Simulation summary

Compound, Symmetry, experimental value, Method, Bulk modulus K [GPa]
Ru-Pt-Al compound RuPtAl2, P4/mmm, -, r²SCAN, 217
Mg2Rh2B, Cmce, -, r²SCAN, 141
vanadium germanide VGe, P213, -, r²SCAN, 168
lanthanum palladium silicide La2Pd3Si5, Ibam, -, r²SCAN, 126
magnesium iron scandium oxide MgFeScO4, P4122, -, r2SCAN+U, 173
Ti2Hf3Si3B, P63/mcm, -, r²SCAN, 161
SnHg2S2Br2, P21/c, -, r2SCAN+rVV10, 24
Pt-Zn compound PtZn3, Pm-3m, -, r²SCAN, 149
Si2BP, I-42d, -, r²SCAN, 126
Fe-Zn compound FeZn3, R-3m, -, r²SCAN, 117
Th2SBr2, R-3m, -, r2SCAN+rVV10, 36
Sc2NF2, P-3m1, -, r²SCAN, 65
lithium neodymium germanide Li4Nd3Ge4, Immm, -, r²SCAN, 61
Sr4Ga8Ge15, R3, "Sr4Ga8Ge15 (clathrate, Pm-3n): bulk modulus 64 GPa (298 K, RM)", r2SCAN+rVV10, 60
RhIrSe3, R-3, -, r2SCAN+rVV10, 143
Bi4Sc3ThAc2Sb2, C2/m, -, r²SCAN, 60
Ga2GeO5, P2/m, -, r²SCAN, 186
SmAc3Be4O10, P1, -, r²SCAN, 146
Mn-Pt-Ga compound MnPtGa, F-43m, -, r²SCAN, 118
potassium barium niobium oxide K3BaNb4O12, Im-3m, -, r²SCAN, 193
AlSi4C4N, Pmc21, -, r²SCAN, 224
platinum selenide Pt2Se3, R-3m, -, r2SCAN+rVV10, 59
PON, P41, "PON (cristobalite-type, I-42d): bulk modulus 83 GPa (298 K, nonhydrostatic compression, Birch-Murnaghan fit spanning a subtle transition at 12-20 GPa, synchrotron X-ray diffraction)", r²SCAN, 45
Cs2BrCl5, P21/m, -, r²SCAN, 11
barium molybdenum oxide Ba2MoO4, I4/mmm, -, r²SCAN, 125
Os-Ti-Al compound Os2TiAl, Fm-3m, -, GGA-PBEsol, 262
calcium iron arsenide CaFe2As2, P-3m1, -, r²SCAN, 69
potassium thallium selenide KTlSe, Pnma, -, r2SCAN+rVV10, 18
SnGeSeS, R3m, -, r2SCAN+rVV10, 32
strontium gallium germanide Sr3Ga2Ge4, P31m, -, r²SCAN, 51
chromium boride CrB2, P63/mmc, CrB2 (P6/mmm): bulk modulus 228 GPa, r²SCAN, 287
MoNS, P63/mmc, -, r2SCAN+rVV10, 87